DFT results

Crystal & Space group & Case & Method & Remark & Result & measured \\
\hline
Au8In2Ge & Immm & (001) surface, 5.9 Å film & TM & doubtful & density of electronic states g(E) within roughly 0.2 eV on either side of the Fermi level 0.340 states/eV per atom & - \\
ScSe & P-6m2 & - & DFT (PBEsol) & - & volume 19.9 A^3/atom & ScSe (Fm-3m): volume 20.09 Å³/atom (diffraction) \\
MgZn7O8 & C2 & neutral Li interstitial, 32-atom cell, from the pure elements & HSE06 hybrid DFT & doubtful: it includes the strain energy of another functional's geometry & formation enthalpy 0.15 eV & - \\
MoReS$_3$Se & Cm, No. 8 & neutral S on the Re site (next to 6 S), 24-atom simulation cell, with respect to the elemental phases & optB88-vdW & doubtful: it includes the strain energy of another functional's geometry & formation enthalpy 3.28 eV & - \\
Sc$_3$Sb$_2$Te & - & slab cut parallel to the (010) plane, about 12 Å thick ({110} on the underlying cubic axes) & SOGGA & - & calculated electronic band gap 0.00 eV & - \\
monoclinic In$_6$P$_5$As & #6 & Te incorporated on the P sublattice ($\mathrm{Te_{P}}$) (site 2 of 5), 1 in 10 & DFT (PBEsol) & doubtful & substitutional energy 0.59 eV & - \\
monoclinic Al$_4$Ni$_2$PtIr & #8 & Cu incorporated on the Ni sublattice ($\mathrm{Cu_{Ni}}$) (next to 8 Al, 4 Ir, 1 Ni and 1 Pt), 1 in 8 & r2SCAN meta-GGA & - & density of electronic states g(E) within roughly 0.4 eV on either side of the Fermi level 0.396 states/eV per atom & - \\
tetragonal Al$_6$CuTa & #123 & neutral Al vacancy ($\mathrm{V_{Al}}$) (next to 8 Al and 4 Ta), 32-atom cell, from the pure elements & r2SCAN meta-GGA & - & formation enthalpy 1.08 eV & - \\
Zr5S2 & C2/c & - & r2SCAN meta-GGA & - & formation energy from the elements -1.04 eV atom⁻¹ & - \\
Ti2C & P-3m1 & - & HSE06 hybrid DFT & doubtful: it includes the strain energy of another functional's geometry & formation energy from the elements -0.75 eV atom⁻¹ & - \\
(10$\bar{1}$1)-oriented trigonal Cu$_2$SrSe$_2$ surface & #164 & 9.5 Å film & HISS+SOC & - & VBM depth below vacuum 4.53 eV & - \\
fergusonite cerium orthoniobate & - & - & SCAN+rVV10 & - & density of electronic states g(E) within roughly 0.4 eV on either side of the Fermi level 0.745 states/eV per atom; spin polarization P close to the Fermi level 90.89 %; maximum spin magnetic moment on a single atom 0.769 μ_B & - \\